Calculated properties

r2SCAN+U gives monoclinic RbCr(C2O4)2·2H2O (C2/m) a formation energy from the elements of -1.5 eV atom⁻¹.

r2SCAN+U predicts that monoclinic Ba2CoO6Si (P2_1) has a formation energy from the elements of -2.6 eV atom⁻¹.

r2SCAN gives double perovskite InIrO6Sr2 a formation energy from the elements of -2.1 eV atom⁻¹.

r2SCAN gives hexagonal B8LuTaW2 (P6/mmm) a formation energy from the elements of -0.5 eV atom⁻¹.

r2SCAN predicts that tetragonal As4Cs2Ga2Ti (P4_2/mcm) has a formation energy from the elements of -0.7 eV atom⁻¹.

r2SCAN+D4 predicts that rhombohedral germanium phosphide (R3m) has a formation energy from the elements of 0.1 eV atom⁻¹. Experimentally, GeP (C2/m) has a formation enthalpy of -24.3 kJ/mol (give or take 0.016, relative to white phosphorus, at 298 K, from the dissociation pressure).

r2SCAN gives monoclinic MoO8V2 (Cm) a formation energy from the elements of -2.3 eV atom⁻¹.

HSE06 predicts that monoclinic Ca6F40GeTi6 (C2/m) has a formation energy from the elements of -3.7 eV atom⁻¹.